{"compound": "WMoSeTe3", "system": "neutral Te vacancy (site 1 of 3) in a sheet, 36-atom cell", "method": "r2SCAN", "remark": "doubtful", "VBM depth below vacuum [eV]": 5.20}
{"compound": "In2AlP3", "space_group": "C2221", "system": "neutral phosphorus-on-aluminum antisite, supercell of 24 atoms", "method": "HSE06", "computed largest gap near EF [eV]": 0.718, "computed energy separation between the highest filled and lowest empty states [eV]": 0.000}
{"compound": "CaY2O4", "space_group": "Fd-3m", "method": "HSE06", "vL (polycrystal) [km s⁻¹]": 6.677, "transverse acoustic velocity vT in polycrystalline form [km s⁻¹]": 3.488, "θD^el [K]": 463.6}
{"compound": "cristobalite SiO2", "space_group": "P41212", "measured": "SiO2 (amorphous, fused silica): band gap = 9.0 eV (298 K)", "method": "optB88-vdW", "computed largest gap near EF [eV]": 6.183, "computed energy separation between the highest filled and lowest empty states [eV]": 6.183}
{"compound": "HfSn2PtSe8", "space_group": "Cm", "system": "two-dimensional crystal, 2L", "method": "HSE06+D3", "cleavage energy [J m⁻²]": 0.23}
{"compound": "Nb2Mo8CuPtAl4", "space_group": "Cm", "method": "HSE06", "computed band gap [eV]": 0.00}
{"compound": "BaMnPF", "space_group": "P4/nmm", "method": "r2SCAN", "electronic density of states near the Fermi level (within about 0.4 eV) [states/eV per atom]": 0.277, "largest local spin magnetic moment μ_spin [μ_B]": 4.310}
{"compound": "(100)-oriented LaMnRuP2 surface", "space_group": "I-4m2", "system": "slab thickness = 4.0 Å", "method": "PBEsol", "magnetization M [μB/atom]": 0.40}
{"compound": "Ti2Ru3Ir3Al4", "space_group": "Imm2", "system": "neutral aluminum-on-ruthenium antisite (site 2 of 3), supercell of 24 atoms", "method": "HSE06", "electronic density of states near the Fermi level (within about 0.4 eV) [states/eV per atom]": 0.150}
{"compound": "K2Ag2TiSe4", "space_group": "C222", "system": "substitutional calcium impurity at the potassium site, 1-in-8 replacement", "method": "r2SCAN", "total magnetic moment per cell [μ_B]": 1, "largest local spin magnetic moment μ_spin [μ_B]": 0.383}
{"compound": "Y3Sc2GaN6", "space_group": "Cm", "system": "neutral scandium-on-yttrium antisite (site 3 of 3), supercell of 36 atoms", "method": "revPBE0", "computed largest gap near EF [eV]": 2.451, "computed energy separation between the highest filled and lowest empty states [eV]": 2.451}
{"compound": "Ga2Al3P3Sb2", "space_group": "Imm2", "method": "PET-OMat-S (machine-learned potential)", "remark": "without LO-TO splitting", "highest phonon wavenumber at q = 0 (without LO–TO splitting) [1/cm]": 408}
{"compound": "(100)-oriented Ti2TaW2Mo4 surface", "space_group": "C2/m", "system": "slab thickness = 19.1 Å", "method": "r2SCAN+SOC", "electronic density of states near the Fermi level (within about 0.2 eV) [states/eV per atom]": 0.808}
{"compound": "MnB3", "space_group": "C2/m", "method": "r2SCAN", "vL (polycrystal) [km s⁻¹]": 10.16, "transverse acoustic velocity vT in polycrystalline form [km s⁻¹]": 6.266, "θD^el [K]": 1055}
{"compound": "rutile-type WO2", "measured": "WO2 (P21/c): volume = 11.09 Å³/atom (diffraction)", "method": "r2SCAN", "atomic volume [Å³/atom]": 11.1}
{"compound": "TiWRh3Co3", "space_group": "P-4m2", "method": "r2SCAN", "a [angstrom]": 3.680, "lattice parameter c [angstrom]": 7.476}